Calculated properties

| crystal | symmetry | experimental value | functional | remark | result |
|---|---|---|---|---|---|
| ThCr2Si2-type LaCo2P2 | I4/mmm | c = 11.04 Å (ThCr2Si2-type, uncollapsed tetragonal, single crystal, X-ray diffraction) | DFT-PBE | doubtful | lattice parameter c 11.18 Å |
| chromium thiophosphate | C2/m, No. 12 | - | DFT (LDA) | - | net spin moment 0.50 Bohr magnetons per atom |